Task: estimate the PBE result for SnMo$_2$HfS$_8$ [C2/m, monoclinic].
Answer: enthalpy of formation -0.71 eV/atom

Task: estimate the rev-vdW-DF2 result for 3R-MoS2 [R3m] (+1.5% biaxial strain in the (0001) plane, other dimensions held).
Answer: elastic strain energy 6.596 meV atom⁻¹ and mean biaxial stress (tension positive) 3.941 GPa

Q: What does MACE-MPA-0+D3(BJ) (machine-learned potential) give for ordered Mg$_{0.5}$Zn$_{0.5}$HfO$_3$ [R3, rhombohedral]?
A: The enthalpy of formation is -3.11 eV/atom.

Q: What does PET-OMat-S (machine-learned potential) give for BiNi$_2$LaSi [I4mm, tetragonal]?
A: The enthalpy of formation is -0.54 eV/atom.

Task: estimate the r2SCAN result for Pb3S2Se [P-3m1].
Answer: computed lowest direct band-gap energy E$_{dir}$ 0.534 eV

Task: estimate the PBE result for a 2D slab of ordered In$_{0.5}$Ga$_{0.5}$S (in-plane strain: -1%, biaxial) (remark: without LO-TO splitting).
Answer: ω$_{max}$(Γ) 327 cm⁻¹

Q: What does LDA give for ferroelectric TaLiO$_3$ (uniaxially strained by +1% along [11$\bar{2}$0], zero transverse strain)?
A: The elastic strain energy is 0.765 meV atom⁻¹ and the uniaxial stress (tension positive) is 2.419 GPa.

Q: What does MACE-MPA-0 (machine-learned potential) give for ZrCoP$_2$ [P4/nmm, tetragonal] (+1% [001] uniaxial strain) (remark: without LO-TO splitting)?
A: The ω$_{max}$(Γ) is 360 cm⁻¹.

Q: What does rev-vdW-DF2 give for GeSc4Te7 [P-3m1]?
A: The ρ is 5.435 g/cc, the ⟨d$_{NN}$⟩ is 2.888 Å, the lattice constant a is 4.129 Å and the mean Sc-site bond distance (CN = 6) is 2.942 Å.

Task: estimate the r2SCAN result for PbGe$_3$Se$_4$ [Cm, monoclinic].
Answer: computed lowest direct band-gap energy E$_{dir}$ 0.385 eV

Q: What does EAM (force field) give for CoMo$_3$ [P4/mmm, tetragonal]?
A: The G$_{VRH}$ is 98.51 GPa, the Hill Young's modulus E$_H$ is 253.9 GPa, the elastic stiffness c11 is 329.2 GPa, the elastic stiffness c12 is 120.9 GPa, the elastic stiffness c13 is 139.6 GPa and the elastic stiffness c33 is 347.7 GPa.

Q: What does PBEsol give for TlIr$_2$Si$_2$ [P$\bar{3}$m1, trigonal] (remark: doubtful)?
A: The lattice parameter c is 4.830 Å.

Task: estimate the r2SCAN result for PbAl2ZrO6 [I-42m].
Answer: harmonic mean of the directional hole effective masses 0.763 m0

Q: What does PBEsol+D3 give for ordered Mg$_{0.5}$Zn$_{0.5}$O [R$\bar{3}$m, rhombohedral] (+1% [0001] uniaxial strain)?
A: The average volume per atom is 9.5 A^3/atom.

Q: What does SevenNet-l3i5 (machine-learned potential) give for ThB12 [Fm-3m]?
A: The minimum optical phonon frequency ω$_{min}$ at the Γ point (imaginary modes negative) is 157.4 cm⁻¹.

Q: What does r2SCAN give for In5AlN6 [P-4m2] (+0.75% biaxial strain in the (001) plane)?
A: The lattice constant a is 3.479 Å, the lattice parameter c is 14.59 Å, the ρ is 6.441 g/cc, the ⟨d$_{NN}$⟩ is 2.108 Å, the minimum first-shell distance around N is 1.955 Å and the longest N bond length in the first coordination shell is 2.166 Å.

Q: What does rSCAN give for CsCl-type TlI (remark: doubtful: it includes the strain energy of another functional's geometry)?
A: The enthalpy of formation is -0.83 eV/atom.
In the lab, TlI (II, Cmcm) shows a formation enthalpy of -124 kJ/mol (298 K).

Task: estimate the LDA result for ordered Mg$_{0.5}$Zn$_{0.5}$Al$_2$O$_4$ [F$\bar{4}$3m, cubic] (biaxial ε$_∥$ = +2.25%, (001) plane).
Answer: computed band gap E$_g$ 4.04 eV

Task: estimate the PBE result for ZrBaGe$_2$Si$_2$ [Imm2, orthorhombic].
Answer: enthalpy of formation -0.31 eV/atom

Q: What does PW91 give for Ga$_4$Sb$_3$Bi [P$\bar{4}$m2, tetragonal]?
A: The computed band gap E$_g$ is 0.00 eV.

Q: What does PBE+D3(BJ) give for SnMgP$_2$ [R3m, rhombohedral]?
A: The computed band gap E$_g$ is 0.00 eV.

Task: estimate the revTPSS result for ordered CdS$_{0.375}$Se$_{0.375}$Te$_{0.25}$ [P4mm, tetragonal] (remark: doubtful: it includes the strain energy of another functional's geometry).
Answer: enthalpy of formation -0.41 eV/atom

Q: What does PBE give for Bi2RuFeO6 [R3] (+1.5% uniaxial strain along [0001])?
A: The average volume per atom is 12.9 A^3/atom.

Task: estimate the PBEsol result for AuAgSe [Fddd, orthorhombic].
Answer: ρ 9.680 g/cc, ⟨d$_{NN}$⟩ 2.544 Å, lattice constant a 8.884 Å, b 10.35 Å, lattice parameter c 11.46 Å and mean Se-site bond distance (CN = 6) 2.648 Å

Task: estimate the PBEsol result for paraelectric Ta$_2$Bi$_2$SrO$_9$ [I4/mmm, tetragonal] (biaxial ε$_∥$ = -1%, (001) plane).
Answer: harmonic mean of the directional hole effective masses 1.559 m0, elastic strain energy 3.131 meV atom⁻¹ and mean biaxial stress (tension positive) -3.589 GPa

Task: estimate the RPBE result for Al$_2$PtIr [P4/mmm, tetragonal] (cell parameters taken from CoPtAl$_2$).
Answer: density of states within about 0.2 eV of the Fermi energy 0.483 states/eV per atom and mean magnitude of the group velocity on the Fermi surface 4.348 10⁵ m/s

Task: estimate the HSE06@PBE result for chalcopyrite ZnGeAs2 [I-42d].
Answer: computed band gap E$_g$ 0.91 eV
Experimentally, it has a band gap of 1.15 eV.

Q: What does PET-OMat-S (machine-learned potential) give for In$_3$P$_2$Sb [P3m1, trigonal]?
A: The average volume per atom is 29.6 A^3/atom.

Task: estimate the PET-OMAD-S (machine-learned potential) result for InSc$_2$Y$_3$As$_6$ [P3m1, trigonal].
Answer: minimum optical phonon frequency ω$_{min}$ at the Γ point (imaginary modes negative) 46.26 cm⁻¹

Task: estimate the PET-OMAD-S (machine-learned potential) result for SnCdCs$_2$Cl$_6$ [P4/mmm, tetragonal].
Answer: G$_{VRH}$ 12.78 GPa, Hill Young's modulus E$_H$ 33.21 GPa, elastic stiffness c11 58.25 GPa, elastic stiffness c12 10.39 GPa, elastic stiffness c13 12.88 GPa and elastic stiffness c33 60.00 GPa

Task: estimate the r2SCAN+rVV10 result for Ga2TeSe [R3m].
Answer: computed lowest direct band-gap energy E$_{dir}$ 0.618 eV
In experiments on GaTe0.5Se0.5 (alloy, monoclinic, C2/m), the band gap is 1.8 eV (nanostructure, photoluminescence).

Task: estimate the LDA result for ordered Hf$_{0.5}$Ti$_{0.5}$Si [Pmc2$_1$, orthorhombic].
Answer: density of states within about 0.2 eV of the Fermi energy 0.283 states/eV per atom